Computed values

crystal  symmetry  system  theory  remark  highest Γ-point phonon frequency [cm^-1]  expt.
B2 AuMg  Pm-3m, No. 221  -1.6% [001] uniaxial strain  EAM (force field)  without LO-TO splitting  257  -
dicalcium nitride (Ca2N)  R-3m, No. 166  +1.5% (0001) biaxial strain, out-of-plane dimension fixed  PET-OMAD-S (machine-learned potential)  without LO-TO splitting  387  -
CaAl2Si2-type As2BaMg2  -  -  PET-OMAD-S (machine-learned potential)  without LO-TO splitting  257  -
potassium sodium telluride (KNaTe)  P4/nmm, No. 129  -  PET-OMAD-S (machine-learned potential)  without LO-TO splitting  185  -
rock-salt HfN  Fm-3m  +3% uniaxial strain along [001], other dimensions held  SevenNet-l3i5 (machine-learned potential)  without LO-TO splitting  423  -
ZnTe  F-43m  +1.6% biaxial strain in the (001) plane  Stillinger-Weber (force field)  without LO-TO splitting  278  unstrained ZnTe (zinc blende, F-43m): highest zone-centre phonon = 177 cm⁻¹ (single crystal, 300 K, off-resonance Raman)
Heusler YPd2Pb  Fm-3m  -  PET-OMAD-S (machine-learned potential)  without LO-TO splitting  150  -
tetragonal thallium indium ditelluride  -  -  PBEsol  without LO-TO splitting  183  -
2H-silicon carbide  -  -  GFN1-xTB (tight binding)  without LO-TO splitting  712  SiC (3-layer polytype, F-43m): highest zone-centre phonon = 795 cm⁻¹ (Raman)
lithium oxide (Li2O)  Fm-3m, No. 225  -  LDA  without LO-TO splitting  562  highest zone-centre phonon = 520 cm⁻¹ (antifluorite, powder, Raman spectroscopy)
intermetallic NiCu  P4/mmm, No. 123  at the lattice parameters of IrCu  PBE  without LO-TO splitting  208  -
rock-salt RbF  Fm-3m  -  PBE  without LO-TO splitting  132  highest zone-centre phonon = 156 cm⁻¹ (far-infrared reflection)
cadmium copper silicide (CdCuSi)  P63/mmc, No. 194  -  PBEsol  without LO-TO splitting  313  -
matlockite-type BrFSr  P4/nmm, No. 129  -  PBEsol  without LO-TO splitting  288  -
hexagonal lithium phosphide  -  -  PET-OMat-S (machine-learned potential)  without LO-TO splitting  479  -
MgCdTe2  R3m  -  PET-OMAD-S (machine-learned potential)  without LO-TO splitting  245  -
CaHScSi  P-6m2, No. 187  -  PET-MAD-S 1.6 (machine-learned potential)  without LO-TO splitting  998  -
cubic cesium calcium bromide  -  -  PBEsol  without LO-TO splitting  208  -
calcite-type magnesium carbonate  -  -  PBEsol  without LO-TO splitting  1448  highest zone-centre phonon = 1446 cm⁻¹ (single crystal, Raman)
B2 CuPd  -  +1% [110] uniaxial strain  PBEsol  without LO-TO splitting  226  -
HNPb2  R-3m, No. 166  -  PET-OMAD-S (machine-learned potential)  without LO-TO splitting  358  -
ZrGa2Al  Fm-3m  -  PBEsol  without LO-TO splitting  188  -
TiTaAl2  P4/mmm  -  LDA  without LO-TO splitting  317  -
lead tin sulfide (PbSnS2)  R-3m, No. 166  -  PBEsol  without LO-TO splitting  227  -
TlSe-type thallium indium diselenide  -  -  PBEsol  without LO-TO splitting  227  -
B2 TiRu  Pm-3m  +0.5% biaxial strain in the (001) plane  PBEsol  without LO-TO splitting  226  -
B1 cadmium oxide  -  -  PBEsol  without LO-TO splitting  259  highest zone-centre phonon = 262 cm⁻¹ (rocksalt, infrared measurements)
rock-salt TiN  Fm-3m  -  GFN1-xTB (tight binding)  without LO-TO splitting  286  -
antifluorite Li2Te  Fm-3m  -  PBEsol  without LO-TO splitting  307  -
TiAl2  Cmmm  -  PBEsol  without LO-TO splitting  358  -
sinoite (disilicon dinitride oxide)  -  -  PBEsol  without LO-TO splitting  1059  -
lutetium copper sulfide (LuCuS2)  P3m1, No. 156  -  PBEsol  without LO-TO splitting  348  -